gallium vanadate (GaVO4) (space group No. 216), on the lattice of AlVO4 | GGA-PBEsol | computed Eg^dir 4.047 eV
RaMgPH (space group P3m1) | GGA-PBEsol | computed Eg^dir 2.224 eV
Sc6YInO12 (space group No. 148) | HSE | computed Eg^dir 6.157 eV
In3AlP2As2 (space group No. 156), -4.5% uniaxial strain along [1-100] | r²SCAN | computed Eg^dir 0.627 eV
wurtzite InSb (space group P63mc) | HSE | computed Eg^dir 0.272 eV [expt.: InSb (zinc blende, F-43m): band gap 0.24 eV]
Na2PtF6 (space group Fm-3m) | HSE | computed Eg^dir 4.850 eV
BaAg2SiSe2Te2 (space group C2) | HSE | computed Eg^dir 1.242 eV
Pb2SnS3 (space group No. 71), +1% biaxial strain in the (010) plane | HSE | computed Eg^dir 0.444 eV | E_strained − E_unstrained 2.353 meV per atom | mean in-plane stress σ∥ (positive = tensile) 1.412 GPa
sodium tin bromide (NaSnBr3) (space group No. 36), +1.5% biaxial strain in the (010) plane | HSE | computed Eg^dir 3.170 eV
magnesium boron nitride (Mg3BN3) (space group No. 123), started as P4/mmm | HSE | computed Eg^dir 1.427 eV
zinc metastannate (ZnSnO3) (space group No. 38) | GGA-PBEsol | computed Eg^dir 0.370 eV [expt.: ZnSnO3 (R-3): optical gap 3.7 eV (at an unstated temperature, by optical absorption)]
kesterite Cu2ZnGeTe4, +2% uniaxial strain along [100] | HISS+SOC | computed Eg^dir 0.942 eV | E_strained − E_unstrained 1.666 meV per atom | σ_uniaxial (tensile > 0) 0.996 GPa
SrCaSc4O8 (space group No. 216) | MGGAC | computed Eg^dir 4.847 eV
SrLaAsS (space group R3m) | M06-SX | computed Eg^dir 1.720 eV
Rb4AuCl3 (space group Pm-3m) | GGA-PBEsol | computed Eg^dir 3.660 eV
In2GaAl3P6 (space group P3m1) | SOGGA | computed Eg^dir 1.142 eV
vacancy-ordered double perovskite cesium zirconium bromide | evGW0@r2SCAN | computed Eg^dir 5.546 eV [expt.: Cs2ZrBr6 (Fm-3m): optical gap 3.76 eV (nanostructure, UV-visible absorption onset)]
In2AlN3 (space group No. 156), -1.5% uniaxial strain along [0001] | HSE | computed Eg^dir 1.452 eV
CuAlBr4 (space group I-4), on the lattice of CuAlCl4 | GGA-PBEsol | computed Eg^dir 2.557 eV [expt.: unstrained CuAlBr4 (P-42c): optical gap 4.39 eV (powder, diffuse reflectance onset)]
chalcopyrite copper gallium diselenide, at 1 GPa | GGA-PBEsol | computed Eg^dir 0.196 eV [expt.: CuGaSe2 (chalcopyrite, I-42d) at ambient pressure: band gap 1.66 eV]
LiAuO2 (space group No. 12) | r²SCAN | computed Eg^dir 1.928 eV
Zn2AgInTe4 (space group I-42m) | GGA-PBEsol | computed Eg^dir 0.557 eV
Ba2SrCaS4 (space group No. 65) | mTASK | computed Eg^dir 4.197 eV
Zn2SnGeP4 (space group No. 82), on the lattice of Cd2SnGeP4 | MS-B86bl | computed Eg^dir 0.696 eV